Simulation summary

DD-r2SCANH with spin-orbit coupling predicts that monoclinic SnGeS3 [P21/c] (on the r2SCAN+rVV10 structure) has a theoretical band gap of 2.4 eV. Experimentally, it has a band gap of 2.23 eV.
PBEsol gives tetragonal copper iron sulfide [I-42d] a formation energy of -0.4 eV/atom. Experiment gives CuFeS2 (I-42d) a formation enthalpy of -194.9 kJ/mol (chalcopyrite, 298.15 K).
QSGW predicts that defect chalcopyrite ZnGa2S4 [I-4] (on the r2SCAN structure) has a theoretical least direct gap of 4.51 eV.
HSE06+D3 predicts that spinel-type potassium tetracyanozincate has an isotropic shear modulus of 3.95 GPa, an isotropic Young's modulus of 11.1 GPa, an isotropic Poisson's ratio of 0.403, an elastic constant C11 of 26.8 GPa, an elastic constant C12 of 15.2 GPa and an elastic constant C13 of 15.2 GPa.
BEEF-vdW predicts that cubic silver phosphate has a formation energy of -1.1 eV/atom. Experiment gives it a formation enthalpy of -990 kJ/mol, or -1.28 eV/atom (cubic, 298 K).
AM05 predicts that WTe2 [Pmn21] (remark: it relaxed far from the starting structure) has a volume of 41 Å³/atom.
RPBE gives wurtzite InN [P63mc] a formation energy of 0.2 eV/atom. Experiment gives InN (P63mc) a formation enthalpy of -4.8 kcal/mol (298 K).
revPBE gives Hf2InC MAX phase [P63/mmc] a volume of 18 Å³/atom.
r2SCAN gives antifluorite lithium selenide a cohesive energy of 3.33 eV per atom. In the lab, it shows a cohesive energy of 224 kcal/mol, or 3.24 eV per atom (298 K).
BLYP predicts that rocksalt rubidium chloride has a longitudinal speed of sound of 2.98 km/s, a transverse speed of sound of 1.70 km/s and a Debye temperature of 163 K. Measurements on it find a longitudinal speed of sound of 3.07 km/s (rock salt, 300 K, Hill average of single-crystal elastic constants, ultrasonic pulse), a transverse speed of sound of 1.65 km/s (rock salt, 300 K, Hill average of single-crystal elastic constants, resonance) and a Debye temperature of 161.5 K (NaCl structure, from elastic constants, zero pressure).
an optimally tuned hybrid with spin-orbit coupling gives monoclinic K3Ta2AsSe11 [Cc] (on the r2SCAN+rVV10 structure) a theoretical least direct gap of 2.31 eV.
BEEF-vdW predicts that Cu12Sb4S13 tetrahedrite has a formation energy of -0.2 eV/atom. When it is measured, the formation enthalpy is -929 kJ/mol (at 298 K, by electromotive force measurements).